Computed values

compound	space group	system	functional	remark	result	experiment
YPb3	Pm-3m	at 10 GPa	PET-OMAD-S (machine-learned potential)	without LO-TO splitting	highest Γ-point phonon frequency 154 1/cm	-
NaLiS2	P3m1	-	WC	-	harmonic average of the effective mass of holes over crystal directions 1.427 m₀	-
fluorite CdF2	Fm-3m, no. 225	keeping the CaF2 lattice	r²SCAN	without LO-TO splitting	highest Γ-point phonon frequency 297 1/cm	unstrained CdF2 (Fm-3m): highest zone-centre phonon 315 cm⁻¹ (300 K, Raman scattering)
ordered Ge0.5Si0.5O2	Cmmm, no. 65	(001) biaxial strain, ε = +2%	rigid-ion Morse (force field)	-	E_strained − E_unstrained 9.594 meV atom⁻¹; half-trace of the in-plane stress tensor (compression negative) 8.155 GPa	-
VWC2	Pmm2	-4.5% biaxial strain in the (001) plane	rev-vdW-DF2	-	electronic DOS in a window of about ±0.2 eV centered on the Fermi energy 0.617 states/eV per atom; average Fermi velocity 3.349 10⁵ m/s	-
Sn2F3I	Cmcm, no. 63	+1% strain along [100], no Poisson relaxation	LDA	-	harmonic average of the effective mass of holes over crystal directions 0.577 m₀; E_strained − E_unstrained 0.610 meV atom⁻¹; uniaxial stress (tension positive) 0.919 GPa	-
Fe2PdMn	P3m1, no. 156	under biaxial strain of +2% in the (0001) plane, other dimensions fixed	r²SCAN	not the ground state	net magnetization 2.38 μB/atom	-
Sr2SnS4	Ama2, no. 40	-	r²SCAN	-	a-axis length 10.05 Å; lattice parameter b 10.43 Å; unit-cell edge length c 7.303 Å; crystallographic density D_x 3.663 g cm⁻³; mean nearest-neighbour (NN) spacing 2.547 Å; shortest bond length from S to its first coordination sphere 2.394 Å	a = 9.977, b = 10.311, c = 7.243 Å (powder X-ray diffraction, on the paper's own axes); Sr2SnS4 (orthorhombic): density 3.76 g/cm³ (X-ray density)
Cd3ZnS2Se2	Pm, no. 6	-	r²SCAN	-	calculated direct band gap 1.088 eV	-
SrPd2Ge2	I4/mmm	-	GGA-PBEsol	-	electronic DOS in a window of about ±0.2 eV centered on the Fermi energy 0.551 states/eV per atom; unscreened plasma energy averaged over polarisation directions 5.356 eV; ħω_p,ab 5.221 eV; Drude plasma energy ħω_p along the c axis 5.615 eV; ρ_0λ averaged over transport directions 11.09 10⁻¹⁶ Ω m²; ρλ perpendicular to the c-axis 10.86 10⁻¹⁶ Ω m²	-
HfTa3Si4	Pmmm, no. 47	-	GGA-PBEsol	-	volume per atom 15.8 Å³ per atom	-
Mn3B	Cmcm, no. 63	-	GGA-PBEsol	doubtful: it includes the strain energy of another functional's geometry	formation energy from the elements -0.36 eV/atom	-
HfZrS4	P-3m1	+0.8% biaxial strain in the (0001) plane	PBE+D3(BJ)	-	a-axis length 3.646 Å; unit-cell edge length c 11.43 Å; crystallographic density D_x 5.024 g cm⁻³; mean nearest-neighbour (NN) spacing 2.554 Å; shortest bond length from Hf to its first coordination sphere 2.550 Å; maximum distance from Hf to its first-shell neighbors 2.550 Å	-
TaNbS5	Amm2, no. 38	at 3 gigapascals	GGA-PBE	-	a-axis length 4.727 Å; lattice parameter b 4.861 Å; unit-cell edge length c 14.48 Å; crystallographic density D_x 4.333 g cm⁻³; mean nearest-neighbour (NN) spacing 2.369 Å; shortest bond length from S to its first coordination sphere 2.327 Å	-
delta-CsPbI3	Pnma	-	MACE-MPA-0 (machine-learned potential)	-	energy per atom referenced to the Pm-3m structure -36.65 meV atom⁻¹	-
GeBi2Te4	-	sheet, +1.5% biaxial strain in its plane	revPBE	-	calculated direct band gap 0.461 eV	-